Calculated properties

rhombohedral RbYIn2Cl6 (R3, rhombohedral)
functional: HSE06+BSE
binding energy of the lowest direct exciton: 0.958 eV
energy of the lowest bright exciton: 3.538 eV
refractive index at 589 nm with excitons: 2.106

tetragonal KNaAl2Si2 (P4mm, tetragonal)
functional: DFT-HSE06
computed band gap: 0.00 eV

orthorhombic SrPtNi (Imma, orthorhombic)
functional: DFT-HSE06
remark: without LO-TO splitting
highest zone-center phonon frequency: 192 cm⁻¹

orthorhombic B3AlN3As (Amm2, orthorhombic), under 1.5 GPa pressure
functional: OFR2
density of states within about 0.2 eV of the Fermi level: 0.118 states/eV per atom

orthorhombic BaPb2O3 (Immm, orthorhombic)
functional: DFT-r2SCAN
remark: without LO-TO splitting
highest zone-center phonon frequency: 308 cm⁻¹

orthorhombic InAl3P2As2 (Pmm2, orthorhombic)
functional: PET-OMat-S (machine-learned potential)
formation energy: -0.46 eV per atom

L12 Pt3In (Pm-3m)
functional: MACE-MPA-0 (machine-learned potential)
remark: without LO-TO splitting
highest zone-center phonon frequency: 162 cm⁻¹

Sr2CdI6 (C2/m)
functional: rVV10
formation energy: -1.66 eV per atom

tetragonal CsLiZnS2 (I-4m2, tetragonal)
functional: DFT-r2SCAN
remark: without LO-TO splitting
highest zone-center phonon frequency: 415 cm⁻¹

orthorhombic W2IrNi (Pmm2, orthorhombic), +3% uniaxial deformation along [100]
functional: DFT (LDA)
density of states within about 0.2 eV of the Fermi level: 0.650 states/eV per atom
mean Fermi velocity: 4.210 10⁵ m/s

W2TaNbC4 (Pmmm)
functional: BEEF-vdW
volume: 10.9 Å³ per atom

orthorhombic CdZn3SeTeS2 (Pmm2, orthorhombic)
functional: DFT-PBEsol
formation energy: -0.61 eV per atom

trigonal RbZnScBr6 (P312, trigonal)
functional: PET-OMAD-S (machine-learned potential)
lowest optical phonon at the zone centre (negative if imaginary): 41.50 cm⁻¹

orthorhombic PdNiAuIn (Pmmm, orthorhombic)
functional: DFT-r2SCAN
remark: doubtful
mean Fermi velocity: 4.230 10⁵ m/s

AgAlSiS4 (I-4)
functional: DFT-HSE06
computed smallest direct gap: 4.314 eV

orthorhombic NiAg3 (Pmmm, orthorhombic)
functional: r²SCAN+rVV10
density of states within about 0.2 eV of the Fermi level: 0.467 states/eV per atom
mean Fermi velocity: 5.272 10⁵ m/s

cubic TaVMoRh (F-43m, cubic)
functional: DFT-HSE06
density of states within about 0.2 eV of the Fermi level: 0.881 states/eV per atom
mean Fermi velocity: 3.038 10⁵ m/s

hexagonal Hf3Rh3Ni2B (P-62m, hexagonal)
functional: DFT-PBEsol
formation energy: -0.80 eV per atom

cubic BaSrLuBiO6 (F-43m, cubic)
functional: r²SCAN+D3(BJ)
formation energy: -2.69 eV per atom

Au3Cu (I4/mmm), +2.4% biaxial strain in the (100) plane
functional: DFT-r2SCAN
volume: 16.2 Å³ per atom
experiment: unstrained Au3Cu (Pm-3m): volume 15.76 Å³/atom (diffraction)

hexagonal LaInAl (P63/mmc, hexagonal)
functional: DFT-HSE06
remark: doubtful: it relaxed to a cell whose proportions differ from the given one's by over 8%
formation energy: -0.59 eV per atom

orthorhombic In2Al2NP3 (Amm2, orthorhombic)
functional: HISS
computed band gap: 0.50 eV

NiPtF6 (R-3)
functional: DFT-HSE06
largest spin moment on one atom: 1.804 μB

hexagonal Y2AgAuTe (P-6m2, hexagonal), under 1.5 GPa pressure
functional: WC
volume: 25.2 Å³ per atom

rhombohedral RaSrBr4 (R-3m, rhombohedral), +2% biaxial strain parallel to (0001)
functional: DFT-HSE06
computed band gap: 5.18 eV

cubic Ti5Cu3 (Im-3m, cubic)
functional: DFT-PBEsol
volume: 14.4 Å³ per atom

cubic NiCuAl2 (Fm-3m, cubic)
functional: DFT-r2SCAN
resistivity at 300 K: 5.3 μΩ cm

monoclinic Ni2Cu3 (C2/m, monoclinic)
functional: DFT-PBEsol
formation energy: 0.02 eV per atom

chalcopyrite ZnGeSb2
functional: DFT-PBEsol
shear modulus (Hill average): 27.65 GPa
Young's modulus (Hill average): 70.48 GPa
elastic constant C11: 77.78 GPa
elastic constant C12: 39.32 GPa
elastic constant C13: 39.27 GPa
elastic constant C33: 77.70 GPa

Ti2CO (I41/amd)
functional: DFT-HSE06
density of states within about 0.2 eV of the Fermi level: 0.278 states/eV per atom
shear modulus (Hill average): 176.1 GPa
Young's modulus (Hill average): 425.7 GPa
elastic constant C11: 578.1 GPa
elastic constant C12: 119.8 GPa
elastic constant C13: 116.2 GPa

orthorhombic AsNO (I212121, orthorhombic)
functional: DFT-r2SCAN
shear modulus (Hill average): 30.03 GPa
Young's modulus (Hill average): 73.66 GPa
Poisson's ratio (Hill average): 0.227
longitudinal speed of sound in a polycrystal: 4.660 km/s
transverse speed of sound in a polycrystal: 2.771 km/s

cubic In4Au4BiSb3 (P-43m, cubic)
functional: DFT-r2SCAN
remark: doubtful
density of states within about 0.4 eV of the Fermi level: 0.518 states/eV per atom